Computed values

Compound, Space group, observed, Method, Result
CsCl-type thallous chloride, -, "smallest direct gap = 3.41 eV (CsCl structure, 4.2 K, X6+ to X6-)", hybrid DFT (HSE06), computed minimum direct band gap 2.73 eV
Sb4Te3, #166, -, rev-vdW-DF2, theoretical density 6.38 g/cc; signed distance to the hull of all other phases (positive above) 3 meV per atom; DOS(EF) 0.03 per eV per atom
Cs2MgZnCl6, #225, -, hybrid DFT (HSE06), E_form -1.83 eV per atom
BaGa3Ge, I4mm, -, DFT (r2SCAN), fraction of incident solar radiation absorbed by a flat surface 38 %; −ε′/ε″ (250 nm) 0.95; reflectivity R(λ = 250 nm) 61 %; visible light transmittance of a film 10 nm thick 16 %
PtCu4Al2, #12, -, DFT (r2SCAN), V/N 12.8 Å³/atom
BaAlPbH, P3m1, -, r2SCAN+rVV10, theoretical density 6.24 g/cc; signed distance to the hull of all other phases (positive above) -41 meV per atom; E_coh 3.41 eV per atom
NaLiTe, #186, -, hybrid DFT (HSE06), computed minimum direct band gap 2.94 eV
CsBCl4, #141, CsBCl4 (phase not stated): formation enthalpy = -225 kcal/mol, r2SCAN+rVV10, E_form -1.62 eV per atom
EuPt3B, #99, -, DFT (r2SCAN), maximum local magnetic moment 6.53 Bohr magnetons; magnetization 0.00 T; absolute value of the spin polarization at EF 0.0 %; magnetic energy difference ΔE = E_other − EFM (lowest-energy other order) -12 meV per magnetic atom
CsPd5BiS2, #123, -, DFT (r2SCAN), total magnetic moment per atom 0.00 Bohr magnetons per atom
CaCO3, P-1, "CaCO3 (Pnma): highest zone-centre phonon = 1575 cm⁻¹ (298 K, Raman spectroscopy)", DFT (r2SCAN), "maximum zone-center phonon frequency without the nonanalytic correction 1486 cm^-1; dominant Raman peak position (120–400 cm⁻¹ window) 173 cm^-1; absolute Raman efficiency of the dominant line in the 120–400 cm⁻¹ window 26.6 10⁻⁹ per cm and steradian; total Raman dS/dΩ (non-LO modes, 120–400 cm⁻¹) 85.8 10⁻⁹ per cm and steradian; integrated intensity of the strongest Raman peak between 120 and 400 cm⁻¹ relative to the whole spectrum 19 %"
NaTiO(PO4), P21/c, -, r2SCAN+rVV10, theoretical density 3.39 g/cc; signed distance to the hull of all other phases (positive above) -26 meV per atom; E_coh 5.83 eV per atom
LaHg4In4Pb8, #87, -, DFT (r2SCAN), total magnetic moment per atom 0.00 Bohr magnetons per atom
Ti6AuBi, #200, -, linear response in PBEsol, electron-phonon coupling constant 0.39
potassium iodide, #63, "KI (rocksalt, Fm-3m): band gap = 6.0 eV", G0W0 with spin-orbit coupling, computed bandgap 5.90 eV
Ba2InSbSe5, #36, -, HSE06+D3, total magnetic moment per atom 0.00 Bohr magnetons per atom
antiperovskite FeNi3N, -, "(Fe0.25Ni0.75)4N (alloy, γ' perovskite-type, Pm-3m): saturation moment per atom = 0.678 μB (powder, 80 K, vibrating sample magnetometer)", DFT (r2SCAN), maximum local magnetic moment 3.36 Bohr magnetons; magnetization 0.97 T; absolute value of the spin polarization at EF 68 %; magnetic energy difference ΔE = E_other − EFM (lowest-energy other order) 6 meV per magnetic atom
CsGeF3, #160, -, hybrid DFT (HSE06), V/N 22.7 Å³/atom
CsRb3Hg3, P63/m, -, DFT (r2SCAN), computed bandgap 0.00 eV
Hf2Ir2GeSe, #115, -, r2SCAN+rVV10, total magnetic moment per atom 0.00 Bohr magnetons per atom
RbVNF3, #99, -, hybrid DFT (HSE06), computed bandgap 2.98 eV
niobia, #8, Nb2O5 (phase not stated): density = 4.47 g/cm³ (theoretical (fully dense)), DFT (PBEsol), theoretical density 4.32 g/cc
Hg2AsBr, Pmma, -, r2SCAN+rVV10, V/N 30.3 Å³/atom
Re3Pt, #194, -, DFT (PBE), V/N 14.9 Å³/atom